Within PBE, Fe$_3$NiSi$_2$ (Amm2) (remark: doubtful: it includes the strain energy of another functional's geometry) is found to have an energy of formation of -0.26 eV/atom.
Within HSE06, an isolated sheet of GaIn$_3$Se$_4$ (Pm) (1 layer) (remark: doubtful) is found to have an electron affinity of 4.07 eV.
The (001) surface of Ni3Sn2Bi2 (C2/m) (15.7 Å film) was studied in PBEsol, where its work function equals 4.18 eV.
A sheet of alpha-GeSe (Pnma) (1 layer) was studied in LDA, where its electron affinity equals 3.69 eV. In the lab, GeSe (Pnma) shows an electron affinity of 4.27 eV (ionisation energy less the band gap).
Within optB88-vdW, Hf$_3$Te$_8$Ti (P2/m) is found to have a volume of 29.9 Å³/atom.
Within r2SCAN, Br$_2$ClCsGe (Cm) is found to have a lattice constant a of 8.081 Å, a lattice constant b of 7.916 Å, a lattice constant c of 5.480 Å, a density of 3.798 g/cm³, a mean distance to the nearest neighbour of 2.744 Å and a β of the conventional cell of 91.19 °.
Within MACE-MPA-0 (machine-learned potential), Ta$_2$O$_5$ (tantalum pentoxide) (Cmmm) is found to have a volume of 14.2 Å³/atom. When Ta2O5 (Pmmm) is measured, the volume is 12.73 Å³/atom (diffraction).
Within LDA, a neutral Cd vacancy defect (VCd) (site 3 of 3) in Cd$_3$S$_4$Zn (P3m1) (under -2.4% of biaxial strain in the (0001) plane (on the ordered crystal's own axes), 32-atom cell) is found to have a mean outward shift of the defect site's first shell of neighbours of -0.244 Å and a largest shift of a host atom of 0.248 Å.
Within AM05, ThSb$_2$ (thorium diantimonide) (Cmme) (under +1.5% of biaxial strain in the (110) plane) is found to have a density of states within about 0.4 eV of the Fermi level of 0.445 states/eV per atom.
A (1 0 0) slab of GeMgMn (P4/nmm) (5.8 Å film) was studied in vdW-DF-C09, where its work function equals 3.93 eV.
An isolated sheet of InSe (indium monoselenide) (R3m) (3 layers) was studied in revPBE+D3(BJ), where its computed smallest direct gap equals 0.934 eV. In experiments on bulk InSe (rhombohedral, R3m), the smallest direct gap is 1.35 eV.
AlAs$_3$GaIn$_2$P (Pmm2) was studied in PET-OMat-S (machine-learned potential), where its volume equals 25.7 Å³/atom.
H$_2$KNaS$_2$ (Pm) was studied in r2SCAN, where its volume equals 20.5 Å³/atom.
A neutral N vacancy in Li3N (P6/mmm) (32-atom cell) was studied in LDA, where its computed widest gap near the Fermi level equals 0.330 eV and its computed gap between filled and empty levels equals 0.000 eV. As measured, undoped Li3N (hexagonal alpha-Li3N, P6/mmm) has a band gap of 2.18 eV (single crystal, optical measurement).
Within PBE, the (100) surface of HfZrSi2 (P21/m) (15.9 Å film) is found to have a density of states within about 0.2 eV of the Fermi level of 0.462 states/eV per atom.
A neutral Mn vacancy defect (VMn) in CoMnSb$_6$ (C2/m) (32-atom cell) was studied in r2SCAN, where its density of states within about 0.4 eV of the Fermi level equals 0.348 states/eV per atom, its spin polarisation near the Fermi level equals -37.37 %, its net spin moment of the cell equals 7.358 μB and its largest spin moment on one atom equals 2.905 μB.
Within PBE, a (110)-cut slab of AuInSn (about 9 Å thick, with Al for the outermost In) is found to have a work function of 4.22 eV.
Within PBE, a neutral C vacancy defect (VC) (site 3 of 3) in C$_3$Si$_7$ (Cm) (30-atom cell, Si-rich) is found to have a defect formation energy of -0.87 eV.
An isolated sheet of brucite (H$_2$MgO$_2$) (2 layers) was studied in PBE+D3(BJ), where its height between the outermost atoms equals 8.647 Å and its mean spacing of the layers equals 4.621 Å.
Within PBEsol, a (1 0 0) slab of CrSi$_2$Ti (Imm2) (7.4 Å film) (remark: doubtful) is found to have a surface energy of 2.22 J/m2.
Within SCAN, a sheet of Sn2GeSe6 (C2/m) (1 layer) is found to have a mean electron mass of 0.33 m_e.
Within PBE+D3(BJ), Se$_5$Ta$_2$ (Pmmn) is found to have a volume of 31.1 Å³/atom.
Within PBE, an isolated sheet of NbSe$_4$W (C2/m) (2 layers) is found to have a density of states within about 0.2 eV of the Fermi level of 0.544 states/eV per atom.
Within PBE0@PBE, an isolated sheet of Ga$_2$SeTe (P-3m1) (2 layers) is found to have a computed smallest direct gap of 2.398 eV. In experiments on GaTe0.5Se0.5 (alloy, monoclinic, C2/m), the band gap is 1.8 eV (nanostructure, photoluminescence).